First-principles data

Compound & Symmetry & Case & lab value & Theory & Remark & Result \\
\hline
O$_6$PbSn$_2$Sr & P4/mmm & - & - & GGA-PBE & doubtful & hole eff. mass (directional harmonic avg.) 1.374 m₀ \\
Bi$_2$Sb$_4$Te$_9$ & - & atomically thin sheet & - & PW91 & - & electron effective mass m* 0.10 m₀ \\
Hf$_2$La$_2$O$_7$ & Cmc2$_1$ & - & - & GGA-PBEsol & - & electron effective mass m* 1.16 m₀ \\
ordered MoSe$_{0.5}$Te$_{1.5}$ & P3m1 & -2.25% biaxial strain in the (0001) plane & - & PBE+D2 & - & hole eff. mass (directional harmonic avg.) 0.653 m₀ \\
AlC$_2$V & P3m1 & - & - & GGA-PBEsol & - & ΔH$_f$ 0.15 eV/atom \\
Eu$_4$O$_9$Ta$_2$ & P$\bar{3}$m1 & - & - & PBE+U & - & largest atomic spin magnetic moment 6.740 μ_B \\
FeLaO$_6$Sb$_2$ & R3 & - & - & LDA (VWN) & - & net magnetization 0.50 μ_B/atom \\
Ca2WTeO8 & I-4 & -3% biaxial strain in the (100) plane & - & GGA-PBEsol & - & volume per atom 12.5 A^3/atom \\
Cu$_2$La$_2$O$_6$Pb & I4/mmm & - & - & GGA-PBEsol & - & D$_{calc}$ 8.024 g/cc; average nearest-neighbor distance 2.123 Å; lattice constant a 3.823 Å; unit-cell parameter c 20.05 Å; mean Pb-site bond distance (CN = 8) 2.661 Å \\
Ag & Fm-3m & - & volume = 17.05 Å³/atom (293 K, diffraction) & GGA-PBE & - & volume per atom 17.8 A^3/atom \\
Li$_2$NO$_2$P & Cmc2$_1$ & +3% biaxial strain in the (010) plane & - & GGA-PBEsol & doubtful & hole eff. mass (directional harmonic avg.) 5.809 m₀ \\
KRbMn2F6 & Fm-3m & +1.5% biaxial strain in the (001) plane & - & GGA-PBE & - & volume per atom 15.9 A^3/atom \\
CrLiS$_2$ & P$\bar{3}$m1 & - & - & CHGNet 0.3.0 (machine-learned potential) & not the ground state & Voigt–Reuss–Hill shear modulus 24.85 GPa; Hill Young's modulus E$_H$ 65.60 GPa; C$_{11}$ 107.9 GPa; C$_{12}$ 50.61 GPa; C$_{13}$ 37.06 GPa; C$_{33}$ 86.93 GPa \\
Mg4ReN4 & P-43m & +3% biaxial strain in the (001) plane & - & LAK & - & net magnetization 0.00 μ_B/atom \\
ordered Mg$_{0.8}$Zn$_{0.2}$Se & C2/m & - & - & GGA-PBEsol & - & computed smallest valence-to-conduction band gap at the same k-point 1.380 eV \\
Sn2SSe & R-3m & -1% biaxial strain in the (11-20) plane & - & LAK & doubtful: the gap is so narrow that the bands may be crossed or inverted & computed smallest valence-to-conduction band gap at the same k-point 0.035 eV \\
TaMoC2 & P4/mmm & - & - & PET-OMat-S (machine-learned potential) & - & ΔH$_f$ -0.25 eV/atom \\
L12 Pt3In & Pm-3m & - & volume = 15.86 Å³/atom (diffraction) & GGA-PBE & - & volume per atom 16.7 A^3/atom \\
Cs$_2$N$_2$SZn$_3$ & P6/mmm & - & - & GGA-PBE & doubtful: the gap is so narrow that the bands may be inverted & electron effective mass m* 0.24 m₀ \\
Cs$_2$F$_6$LiMo & Fm$\bar{3}$m & - & - & RPBE & - & largest atomic spin magnetic moment 3.012 μ_B \\
AlNbO$_4$ & Pbcn & +2.4% biaxial strain in the (001) plane & - & r²SCAN & - & lattice constant a 4.586 Å; unit-cell parameter b 11.57 Å; unit-cell parameter c 4.662 Å; D$_{calc}$ 4.938 g/cc; average nearest-neighbor distance 1.887 Å; d$_{min}$(Nb–first shell) 1.922 Å \\
La3GdPt4Bi4 & P-43m & -0.75% uniaxial strain along [001] & - & GGA-PBE & - & net magnetization 0.58 μ_B/atom \\
Cu$_2$GaIN$_2$ & I$\bar{4}$m2 & - & - & BLYP & without LO-TO splitting & ω$_{max}$(Γ) 381 cm⁻¹ \\
ordered W$_{0.5}$Mo$_{0.5}$Se$_2$ & - & atomically thin sheet & - & optB88-vdW & - & computed band-gap energy 1.59 eV \\
BClN$_2$Ti & I$\bar{4}$m2 & - & - & GW (G0W0@PBE) & - & computed band-gap energy 2.35 eV \\
Bi$_2$Se$_3$Te$_3$Y$_2$ & Cm & - & - & PBE+D3(BJ) & - & volume per atom 30.4 A^3/atom \\
La$_2$MgO$_6$Ti & P4/mmm & - & - & GGA-PBE & doubtful & electron effective mass m* 0.66 m₀ \\
alpha-Co & - & started as P-3m1 & volume = 11.08 Å³/atom (diffraction) & SevenNet-l3i5 (machine-learned potential) & - & volume per atom 10.8 A^3/atom \\
ordered Cd$_{0.5}$Zn$_{0.5}$O & P3m1 & +1.5% biaxial strain in the (0001) plane & - & revPBE & - & volume per atom 15.2 A^3/atom \\
O$_6$Pb$_2$TiZr & R3m & +1% biaxial strain in the (0001) plane, other dimensions held & - & MACE-MPA-0+D3(BJ) (machine-learned potential) & - & ΔE vs. the undeformed cell 2.735 meV atom⁻¹; mean in-plane stress σ$_∥$ (positive = tensile) 3.125 GPa \\
HfN$_4$NbTiV & P2/m & - & - & GGA-PBEsol & - & mean V-site bond distance (CN = 6) 2.156 Å \\
Fe$_2$LuO$_4$ & C2/m & +2% biaxial strain in the (001) plane, other dimensions held & - & PW91 & - & largest atomic spin magnetic moment 3.674 μ_B \\